Calculated properties

compound, space group, system, measured, method, remark, result
FePdB2, I-4m2, -, -, SCAN, -, electronic DOS in a window of about ±0.2 eV centered on the Fermi energy 0.323 states/eV per atom; spin polarisation near the Fermi level 14.96 %; largest local magnetic moment (spin contribution) 1.448 Bohr magnetons
PtWSe4, P2/m, -, -, rev-vdW-DF2, -, electronic DOS in a window of about ±0.2 eV centered on the Fermi energy 0.544 states/eV per atom
fcc Pt, -, -, melting point = 1769 °C (99.9% purity), r²SCAN, -, electronic DOS in a window of about ±0.2 eV centered on the Fermi energy 1.754 states/eV per atom; average Fermi velocity 4.269 10⁵ m/s; Tm 1533 K
alpha-Sn, Fd-3m, -, -, GGA-PBE, -, electronic DOS in a window of about ±0.2 eV centered on the Fermi energy 0.047 states/eV per atom
B2 RuZr, -, -, -, GGA-PBEsol, -, electronic DOS in a window of about ±0.2 eV centered on the Fermi energy 0.298 states/eV per atom; average Fermi velocity 6.332 10⁵ m/s
SnGeSi, C2/m, -, -, PBEsol+SOC, -, electronic DOS in a window of about ±0.2 eV centered on the Fermi energy 0.091 states/eV per atom
Co2PdPtCu4, P4mm, at 10 GPa, -, GGA-PBE, -, electronic DOS in a window of about ±0.2 eV centered on the Fermi energy 0.700 states/eV per atom; spin polarisation near the Fermi level -48.18 %; largest local magnetic moment (spin contribution) 1.707 Bohr magnetons
rhombohedral Zr2CO, R-3m, -, -, GGA-PBE, -, electronic DOS in a window of about ±0.2 eV centered on the Fermi energy 0.300 states/eV per atom; average Fermi velocity 6.385 10⁵ m/s
monoclinic TaW5Mo2, Pm, "+2% biaxial strain in the (010) plane, other dimensions held", -, rev-vdW-DF2, -, electronic DOS in a window of about ±0.2 eV centered on the Fermi energy 0.442 states/eV per atom
GeSc2Se2Te2, R-3m, at 4 GPa, -, r2SCAN+rVV10, -, electronic DOS in a window of about ±0.2 eV centered on the Fermi energy 0.640 states/eV per atom
rhombohedral Hf4CN3, R-3m, -, -, r²SCAN, -, electronic DOS in a window of about ±0.2 eV centered on the Fermi energy 0.259 states/eV per atom; energy relative to the C2/m (form 1) phase 13.16 meV per atom
trigonal Ti2VCu3, P3m1, at 4 GPa, -, AM05, -, electronic DOS in a window of about ±0.2 eV centered on the Fermi energy 0.898 states/eV per atom
trigonal PtSb2, P-3m1, -, -, r2SCAN+rVV10, -, electronic DOS in a window of about ±0.2 eV centered on the Fermi energy 0.528 states/eV per atom; average Fermi velocity 9.674 10⁵ m/s
hexagonal SnMoSe4, P-6m2, -, -, LDA, -, electronic DOS in a window of about ±0.2 eV centered on the Fermi energy 0.321 states/eV per atom
monoclinic SrZrCo4As4, C2/m, spins ferromagnetic, -, GGA-PBE, -, electronic DOS in a window of about ±0.2 eV centered on the Fermi energy 0.526 states/eV per atom; spin polarisation near the Fermi level -5.48 %; largest local magnetic moment (spin contribution) 0.685 Bohr magnetons
tetragonal TaCuAl2, I4/mmm, +3.38% shear strain between [100] and [001], -, WC, -, electronic DOS in a window of about ±0.2 eV centered on the Fermi energy 1.136 states/eV per atom; average Fermi velocity 2.671 10⁵ m/s
hexagonal Li2ZnNbO4, P-6m2, -, -, r²SCAN, -, electronic DOS in a window of about ±0.2 eV centered on the Fermi energy 0.053 states/eV per atom
rhombohedral LaFeO3, R-3c, started as R3c, "LaFeO3 (Pnma): ordered moment = 3.77 μB (powder, for Fe, time-of-flight neutron diffraction)", GGA-PBEsol, -, electronic DOS in a window of about ±0.2 eV centered on the Fermi energy 0.492 states/eV per atom; spin polarisation near the Fermi level -64.24 %; largest local magnetic moment (spin contribution) 2.534 Bohr magnetons; relative energy E_rel (reference: R-3c structure) 0.02 meV per atom
SrNi2Ag3, P6/mmm, -0.5% biaxial strain in the (0001) plane, -, LDA, doubtful, electronic DOS in a window of about ±0.2 eV centered on the Fermi energy 0.547 states/eV per atom
hcp Co, P6_3/mmc, -, "ordered moment = 1.71 μB (powder, for Co)", GGA-PBEsol, -, electronic DOS in a window of about ±0.2 eV centered on the Fermi energy 0.840 states/eV per atom; average Fermi velocity 3.783 10⁵ m/s; spin polarisation near the Fermi level -61.23 %; largest local magnetic moment (spin contribution) 1.573 Bohr magnetons
cubic Ba2NaOsO6, Fm-3m, -, -, GGA-PBE, -, electronic DOS in a window of about ±0.2 eV centered on the Fermi energy 0.499 states/eV per atom; spin polarisation near the Fermi level 42.55 %; largest local magnetic moment (spin contribution) 0.383 Bohr magnetons
hexagonal TiRuPb, P-62m, at 2 GPa, -, PW91, doubtful: it relaxed to a cell whose proportions differ from the given one's by over 8%, electronic DOS in a window of about ±0.2 eV centered on the Fermi energy 0.719 states/eV per atom
MoAl, Cmmm, +4.5% uniaxial strain along [100], -, GGA-PBEsol, -, "electronic DOS in a window of about ±0.2 eV centered on the Fermi energy 0.642 states/eV per atom; uniaxial stress (+ tensile, − compressive) 6.375 GPa"
NbSSe, -, nanosheet, -, GFN1-xTB (tight binding), -, electronic DOS in a window of about ±0.2 eV centered on the Fermi energy 1.533 states/eV per atom